Q: What does r2SCAN give for ordered PdSi0.25Ge0.75 in P21/m (P = 3 GPa)?
A: The longest Si–X distance (X = first-shell neighbor) is 2.872 Å and the relative volume variation is -2.002 %.

In experiments on unstrained GaN (P63mc), the static permittivity is 8.9 (300 K).
Task: estimate the PBEsol result for wurtzite GaN in P63mc (+0.5% biaxial strain in the (0001) plane).
Answer: static ε_r 10.6

Task: estimate the PBE result for strontium acetylide-II in C2/c.
Answer: shear modulus (VRH average) 12.08 GPa and E_Hill 33.25 GPa

Q: What does LDA give for a sheet of germanium(II) selenide (isotropic in-plane strain of +1%)?
A: The frequency of the lowest Γ-point optical mode (negative values denote imaginary frequencies) is 71.59 cm⁻¹.

Q: What does PBEsol give for scandium orthotantalate in P-4m2?
A: The harmonic average of the effective mass of holes over crystal directions is 1.197 mₑ.

Experiment gives unstrained Cu2O (cuprite, Pn-3m) a highest zone-centre phonon of 605 cm⁻¹ (single crystal, infrared reflectance with Kramers-Kronig transformation).
Task: estimate the PBEsol result for cuprite (red copper oxide) (uniaxial strain ε = +3% along [111]) (remark: without LO-TO splitting).
Answer: top zone-centre optical mode 670 cm⁻¹

Q: What does LDA give for cubic potassium metatantalate (uniaxial strain ε = +3% along [110])?
A: The energy relative to the unstrained structure is 9.602 meV atom⁻¹ and the applied uniaxial stress (σ > 0 for tension) is 8.631 GPa.

Task: estimate the MACE-MPA-0 (machine-learned potential) result for ScPb2SbO6 in P4/mmm.
Answer: bulk modulus K 142 GPa

Task: estimate the rev-vdW-DF2 result for KGaCl2Br2 in C2/m.
Answer: ΔE_f -1.37 eV atom⁻¹

Q: What does HSE06@PBE give for ordered Mg0.75Zn0.25O in Pm-3m (+2% equibiaxial strain in (001))?
A: The calculated minimum vertical band gap is 4.605 eV.

Q: What does LDA give for ordered NaTa0.5Nb0.5O3 in R-3 (remark: doubtful)?
A: The harmonic average of the effective mass of holes over crystal directions is 3.516 mₑ.

Task: estimate the PET-MAD-S 1.6 (machine-learned potential) result for Hf2CN in P4/mmm (+3% biaxial strain in the (100) plane).
Answer: energy relative to the unstrained structure 30.94 meV atom⁻¹ and average in-plane stress (tensile positive) 13.22 GPa

Q: What does PET-OMAD-S (machine-learned potential) give for CdZn4Se5 in I-4m2?
A: The V/N is 23.4 Å3/atom.

Q: What does rVV10 give for ottemannite Sn2S3 in Pnma (+2% biaxial strain in the (010) plane)?
A: The longest Sn–X distance (X = first-shell neighbor) is 3.468 Å and the ε_⊥ (normal to the (010) plane) is -0.966 %.

Q: What does optB88-vdW give for PtHgSeTe in P4/mmm?
A: The V/N is 23.6 Å3/atom.

Q: What does MS2 give for TaNbC2 in R-3m (+3.6% biaxial strain in the (0001) plane)?
A: The electronic density of states near the Fermi level (within about 0.2 eV) is 0.362 states/eV per atom and the mean Fermi velocity ⟨v_F⟩ is 7.246 10⁵ m/s.

Task: estimate the r2SCAN result for TiGeO4 in F-43m (P = 3 GPa).
Answer: unit-cell edge length a 8.090 Å, volumetric mass density 2.314 g/cm^3, shortest Ti–neighbor distance in the first coordination shell 1.783 Å, longest Ti–X distance (X = first-shell neighbor) 1.783 Å and relative volume variation -2.628 %

Task: estimate the EAM (force field) result for the Ni-Ag compound NiAg in R-3m (uniaxial strain ε = +0.5% along [0001]).
Answer: energy relative to the unstrained structure 0.160 meV atom⁻¹ and applied uniaxial stress (σ > 0 for tension) 0.715 GPa

Task: estimate the MACE-MPA-0 (machine-learned potential) result for the Nb-Mo compound NbMo2 in P-3m1.
Answer: ΔE_f 0.30 eV atom⁻¹

In the lab, AlSb (F-43m) at ambient pressure shows a volume of 28.86 Å³/atom (diffraction).
Q: What does PBEsol give for aluminium antimonide in R-3m (P = 2 GPa)?
A: The V/N is 21.6 Å3/atom.

Task: estimate the PBEsol result for TiNiSi2 (titanium nickel silicide) in P4/mmm (uniaxial strain ε = +2% along [001]).
Answer: V/N 12.5 Å3/atom

Q: What does MACE-MPA-0 (machine-learned potential) give for Mg3HgZn2O6 in Cm?
A: The shear modulus (VRH average) is 33.39 GPa, the E_Hill is 90.55 GPa, the Poisson's ratio ν_H in the Hill approximation is 0.356, the longitudinal sound velocity v_l (polycrystalline) is 5.320 km s⁻¹, the polycrystalline transverse sound velocity is 2.516 km s⁻¹ and the Debye characteristic temperature from elastic data is 357.3 K.

Q: What does TPSS give for GeSSe in P3m1 (remark: doubtful: it includes the strain energy of another functional's geometry)?
A: The ΔE_f is -0.17 eV atom⁻¹.

Q: What does r2SCAN give for ordered PdSi0.5Ge0.5 in Pmc21?
A: The electronic density of states near the Fermi level (within about 0.2 eV) is 0.266 states/eV per atom.

Task: estimate the MACE-MPA-0 (machine-learned potential) result for Nb8C3N5 in Amm2 (uniaxial strain ε = +2.25% along [010]).
Answer: V/N 11.3 Å3/atom

Measurements on unstrained TiCo2Al (Fm-3m) find a saturation moment per atom of 0.1875 μB (5 K, SQUID magnetometry).
Task: estimate the PBE result for the Ti-Co-Al compound TiCo2Al in P4/mmm (+1% equibiaxial strain in (001)).
Answer: magnetic moment per atom 0.24 μB per atom

In the lab, MgZnO2 (alloy, P63mc) shows a band gap of 4.5 eV (film).
Task: estimate the GW (G0W0@PBE) result for MgZnO2 in Pmn21.
Answer: calculated minimum vertical band gap 3.440 eV

Q: What does PET-OMat-S (machine-learned potential) give for Co2PtNiGe8 (cobalt platinum nickel germanide) in C2/m?
A: The bulk modulus K is 119 GPa.

Task: estimate the PBEsol result for CoPtSi4 (cobalt platinum silicide) in R-3m (at the lattice parameters of CoNiSi4).
Answer: calculated band gap 0.00 eV

Q: What does rVV10 give for lead(II) zirconate in P4mm?
A: The harmonic average of the effective mass of holes over crystal directions is 0.599 mₑ.

Task: estimate the PBE result for Sr2ZrSnO6 (strontium zirconium tin oxide) in P4/mcc.
Answer: conduction-band effective mass 0.42 mₑ

Task: estimate the PBEsol result for Ge7S3Se4 in R3m (R3m site ordering, fraction of unlike pairs = 43%).
Answer: V/N 20.8 Å3/atom